Q: What does PET-OMat-S (machine-learned potential) give for Ti4Mn16Al3Ga in P-43m?
A: The volume is 12 Å³/atom.

Q: What does N12 give for CoPtSn8 in No. 21?
A: The volume is 22 Å³/atom.

In experiments on Fe (Im-3m), the volume is 11.78 Å³/atom (diffraction).
Q: What does MEAM (force field) give for Fe in No. 191?
A: The volume is 12 Å³/atom.

Task: estimate the r²SCAN result for RbO4Br in No. 62.
Answer: volume 18 Å³/atom

Task: estimate the r2SCAN+SOC result for MgPb2Se3 in No. 164.
Answer: volume 26 Å³/atom

Task: estimate the r²SCAN result for RbNaPtC6N6 in No. 149.
Answer: volume 20 Å³/atom

Task: estimate the r²SCAN result for TiGe in No. 63.
Answer: volume 16 Å³/atom

Q: What does r²SCAN give for Ag5Al2 in I4/mmm?
A: The volume is 17 Å³/atom.

Q: What does PET-OMat-S (machine-learned potential) give for GeSb3 in R-3m?
A: The volume is 29 Å³/atom.

Q: What does SevenNet-l3i5 (machine-learned potential) give for ScPdNiGa in No. 216?
A: The volume is 15 Å³/atom.

When BaSnO3 (Pm-3m) is measured, the volume is 13.87 Å³/atom (diffraction).
Task: estimate the HSE result for cubic BaSnO3 in Pm-3m.
Answer: volume 14 Å³/atom

Task: estimate the GGA-PBEsol result for Zr4Sn2CN in No. 164.
Answer: volume 17 Å³/atom